When Ta₃NbC₂ (space group No. 8) is calculated with r2SCAN, the volume is 13.9 Å³/atom. When LaAlO₃ (space group No. 74) (-1% uniaxial strain along [001]) is calculated with MACE-MPA-0+D3(BJ) (machine-learned potential), the volume is 10.9 Å³/atom. Experiment gives unstrained LaAlO3 (Pm-3m) a volume of 11.11 Å³/atom (diffraction). When Ta₅V₅N₁₂ (space group No. 150) is calculated with PBEsol, the volume is 9.9 Å³/atom. When YP (space group No. 225) is calculated with PET-OMat-S (machine-learned potential), the volume is 22.8 Å³/atom. As measured, it has a volume of 22.57 Å³/atom (diffraction).